DFT results

BaSb2O6 in C2/m
functional: r²SCAN
ω$_{max}$(Γ) of the simulation cell: 780.0 cm⁻¹

Zr2WMo3N6 in P312
functional: HSE
theoretical bandgap: 0.00 eV

trigonal Sr$_{2}$CaS$_{3}$ in P$\bar{3}$m1, no. 164
functional: PET-OMAD-S (machine-learned potential)
mean atomic volume: 25.1 Å³ per atom

trigonal Cs$_{2}$LiInCl$_{6}$ in P$\bar{3}$m1, no. 164
functional: r²SCAN
mean atomic volume: 29.1 Å³ per atom
expt.: Cs2LiInCl6 (R-3m): volume = 28.02 Å³/atom (diffraction)

monoclinic SnPbGe$_{3}$Si$_{3}$ in Pm, no. 6
functional: r²SCAN
enthalpy of formation: 0.18 eV/atom

cubic V$_{3}$W$_{5}$ in Im$\bar{3}$m, no. 229
functional: GGA-PBEsol
theoretical bandgap: 0.00 eV

monoclinic Ag$_{2}$Sb$_{2}$Se$_{3}$S$_{3}$ in Cm, no. 8
functional: MACE-MPA-0 (machine-learned potential)
mean atomic volume: 24.0 Å³ per atom

GeC in P63mc, on the lattice of SiC
functional: M05
theoretical smallest valence-to-conduction band gap at the same k-point: 5.986 eV

tetragonal Hf$_{2}$V$_{2}$N$_{3}$ in I4/mmm, no. 139
functional: MACE-MPA-0 (machine-learned potential)
enthalpy of formation: -1.28 eV/atom

orthorhombic Nb$_{3}$WMo$_{6}$ in Amm2, no. 38
functional: PET-OMat-S (machine-learned potential)
transverse sound velocity v$_{t}$ of the polycrystalline aggregate: 2.973 km/s
elastic Debye temperature θ$_{D}$: 389.6 K

hexagonal WAs$_{2}$ in P$\bar{6}$m2, no. 187
functional: r²SCAN
remark: without LO-TO splitting
highest Γ-point phonon frequency: 319 cm⁻¹

SrOF in C2/m, on the lattice of CaOF
functional: DD-RSH-CAM
theoretical bandgap: 9.21 eV

rhombohedral NbTa$_{2}$C$_{2}$ in R$\bar{3}$m, no. 166
functional: HSE
density of electronic states g(E) within roughly 0.2 eV on either side of the Fermi level: 0.237 states/eV per atom

tetragonal Na$_{2}$HgS$_{2}$ in I4/mmm, no. 139
functional: PET-OMAD-S (machine-learned potential)
lowest zone-center optical phonon frequency (negative if imaginary): 18.86 cm⁻¹

RbKAlF5 in Pmmm, +3% shear strain between [010] and [100]
functional: r²SCAN
static dielectric constant ε$_{0}$: 5.1

trigonal Hf$_{2}$SnS$_{3}$Se$_{3}$ in P3m1, no. 156, -3% biaxial strain parallel to (0001)
functional: BEEF-vdW
mean atomic volume: 25.1 Å³ per atom

orthorhombic SnPbGeSi in I2$_{1}$2$_{1}$2$_{1}$, no. 24
functional: vdW-DF-C09
density of electronic states g(E) within roughly 0.4 eV on either side of the Fermi level: 0.136 states/eV per atom

trigonal GaBAsSb in P3m1, no. 156
functional: GGA-PBEsol
remark: without LO-TO splitting
highest Γ-point phonon frequency: 621 cm⁻¹

hexagonal Ti$_{2}$SiN in P6$_{3}$/mmc, no. 194
functional: GGA-PBEsol
resistivity ρ at 300 K: 11.9 μΩ cm

Cd2V2O7 in C2/m
functional: PET-OMAD-S (machine-learned potential)
bulk modulus B$_{0}$: 91 GPa

ScZrInGa in P4mm
functional: HSE
density of electronic states g(E) within roughly 0.2 eV on either side of the Fermi level: 0.660 states/eV per atom

tetragonal Zn$_{2}$SnGeAs$_{4}$ in I$\bar{4}$, no. 82
functional: PET-OMat-S (machine-learned potential)
lowest zone-center optical phonon frequency (negative if imaginary): 62.73 cm⁻¹
directionally averaged lattice thermal conductivity κ$_{L}$ at 300 K: 11.34 W/m-K
phonon thermal conductivity κ$_{ph}$ in the plane normal to c at 300 K: 11.34 W/m-K
κ$_{L}$ along the c axis at 300 K: 11.32 W/m-K
lattice thermal conductivity (κ$_{xx}$ + κ$_{yy}$ + κ$_{zz}$)/3 at 300 K with one isotope per element: 11.59 W/m-K

orthorhombic HfIrSi$_{2}$ in Pmn2$_{1}$, no. 31
functional: GGA-PBEsol
elastic Debye temperature θ$_{D}$: 296.0 K

KZn4Sb3 in P4/mmm
functional: HSE
mean atomic volume: 26.9 Å³ per atom

orthorhombic Mg$_{2}$OS in Pmmn, no. 59, +1.6% biaxial (001) strain at constant perpendicular cell length
functional: HSE
theoretical smallest valence-to-conduction band gap at the same k-point: 4.215 eV

trigonal TiMo$_{3}$N$_{4}$ in P$\bar{3}$m1, no. 164
functional: HSE
mean atomic volume: 9.7 Å³ per atom

hexagonal ZnCdO$_{2}$ in P$\bar{6}$m2, no. 187
functional: HSE12s
remark: doubtful: the cell and its end members may not have kept one structure
enthalpy of mixing ΔH$_{mix}$ from the P63/mmc end members CdO and ZnO: 125.1 meV per atom

tetragonal TiCuAl$_{4}$ in I4/mmm, no. 139
functional: GGA-PBEsol
remark: without LO-TO splitting
highest Γ-point phonon frequency: 412 cm⁻¹

tetragonal LiGaS$_{2}$ in I$\bar{4}$2d, no. 122
functional: EV93
electron effective mass: 0.50 m0

trigonal Fe$_{5}$Sn in P$\bar{3}$m1, no. 164
functional: MS2
theoretical bandgap: 0.00 eV

hexagonal InS in P$\bar{6}$m2, no. 187
functional: rVV10
theoretical bandgap: 0.35 eV
expt.: InS (orthorhombic, Pnnm): band gap = 2.11 eV (single crystal, 10 K, optical absorption)

ordered K0.5Rb1.5PtH2 in P-4m2, #115, -1.6% uniaxial strain along [100]
functional: HSE06+BSE
binding energy E$_{b}$ of the lowest-energy direct exciton: 1.326 eV